| Formula | Symmetry | Case | Functional | Electron effective mass [m_e] | observed |
|---|---|---|---|---|---|
| LiSrYH4F2 | I4mm | - | r²SCAN, without spin-orbit coupling, over all directions | 0.89 | - |
| Al2Si7C7N2 | #156 | - | HSE06 with spin-orbit coupling where it matters, over all directions | 0.45 | - |
| ordered Rb0.5Li0.5NbSe2 | #164 | - | HSE06 with spin-orbit coupling where it matters, over all directions | 1.09 | - |
| Cu2ZnGaSi2P3S3 | P31 | carriers: electrons | HSE06 with spin-orbit coupling where it matters, over all directions | 0.34 | - |
| TaKO3 | #221 | carriers: electrons | HSE06 without spin-orbit coupling, over all directions | 0.46 | electron mass 0.8 m_e (perovskite, density-of-states, Seebeck coefficient) |
| SnZnF6 | #225 | - | HSE06 with spin-orbit coupling where it matters, over all directions | 0.47 | - |
| YLi3P2 | #164 | - | HSE06 with spin-orbit coupling where it matters, over all directions | 0.34 | - |
| thortveitite-type In2Ge2O7 | C2/m | - | r²SCAN, without spin-orbit coupling, over all directions | 0.28 | - |
| AlCdCuTe3 | #8 | - | HSE06 with spin-orbit coupling where it matters, over all directions | 0.15 | - |
| PbSe | #141 | - | HSE06 with spin-orbit coupling where it matters, over all directions | 0.17 | PbSe (Fm-3m): electron mass 0.07 m_e (300 K) |
| GeSe | Pbam | carriers: electrons | HSE06 with spin-orbit coupling where it matters, over all directions | 0.25 | - |
| wurtsalt ZrZnN2 | - | - | HSE06 with spin-orbit coupling where it matters, over all directions | 1.16 | - |
| Si8BC8P | #156 | carriers: electrons | HSE06 with spin-orbit coupling where it matters, over all directions | 0.35 | - |
| InZn2OF5 | #4 | - | r²SCAN+rVV10, without spin-orbit coupling, over all directions | 0.39 | - |
| ScAsSe3 | #176 | carriers: electrons | HSE06 with spin-orbit coupling where it matters, over all directions | 0.52 | - |
| MoTeSe | #186 | - | HSE06 with spin-orbit coupling where it matters, over all directions | 0.53 | - |
| BeAg2SiO4 | #7 | - | HSE06 with spin-orbit coupling where it matters | 0.44 | - |
| KHTe | #61 | - | r2SCAN | 1.02 | - |
| 2H-MoSe2 | P63/mmc | - | HSE06 with spin-orbit coupling where it matters, over all directions | 0.55 | MoSe2 (1H monolayer, P63/mmc): electron mass 0.8 m_e (monolayer, temperature dependence of Shubnikov-de Haas oscillation amplitude) |
| CdHg6As4Br6 | #205 | - | r²SCAN+rVV10 | 1.66 | - |
| GaLiO2 | #8 | - | r²SCAN, without spin-orbit coupling, over all directions | 0.59 | - |
| NH4AlGeO4 | #9 | - | r²SCAN, without spin-orbit coupling, over all directions | 0.46 | - |
| RuSiSe | Pmn21 | - | HSE06 with spin-orbit coupling where it matters, over all directions | 0.72 | - |
| Y4BaSi3O13 | #173 | - | r²SCAN, without spin-orbit coupling, over all directions | 1.92 | - |